First-principles data

BaGa₂O₄ (barium gallate) [Fd3̄m, cubic] / r2SCAN+D4 / atomic volume: 13.3 Å³/atom
Rh-Ir compound RhIr [P3̄m1, trigonal] / DFT-PBEsol / atomic volume: 13.8 Å³/atom
Hg3STe2 [Cmc21] / PET-OMAD-S (machine-learned potential) / atomic volume: 31.2 Å³/atom
Sc3Rh3Fe2CoCd3 [Imm2] / DFT-r2SCAN (remark: doubtful: it relaxed to a cell whose proportions differ from the given one's by over 8%) / atomic volume: 16.2 Å³/atom
Mn₂N (dimanganese nitride) [P6₃/mmc, hexagonal], biaxial ε_∥ = +3.6%, (0001) plane / DFT-PBEsol / atomic volume: 8.9 Å³/atom
TiRuAl2 [I-4m2] / DFT-PBEsol / atomic volume: 14.2 Å³/atom
Zr-Pd-Au compound ZrPd₂Au [Fmmm, orthorhombic] / DFT-HSE06 / atomic volume: 16.6 Å³/atom
Cs₂SnCl₂I₂ [I4/mmm, tetragonal], biaxial ε_∥ = -0.8%, (100) plane / DFT-HSE06 / atomic volume: 43.3 Å³/atom
strontium iron gold phosphide (Sr₂FeAuP₂) [P6̄m2, hexagonal] / PET-OMat-S (machine-learned potential) (remark: not the ground state) / atomic volume: 22.6 Å³/atom
MgSiO₃ (magnesium metasilicate) [R32, rhombohedral], pressure: 2 GPa / rigid-ion Morse (force field) / atomic volume: 9.0 Å³/atom [measured: MgSiO3 (Pbca) at ambient pressure: volume = 10.39 Å³/atom (diffraction)]
magnesium cadmium oxide (Mg₃Cd₂O₅) [C2/m, monoclinic] / PET-OMat-S (machine-learned potential) / atomic volume: 11.3 Å³/atom
Y3Ni2Ag [P4/mmm] / DFT-HSE06 / atomic volume: 20.8 Å³/atom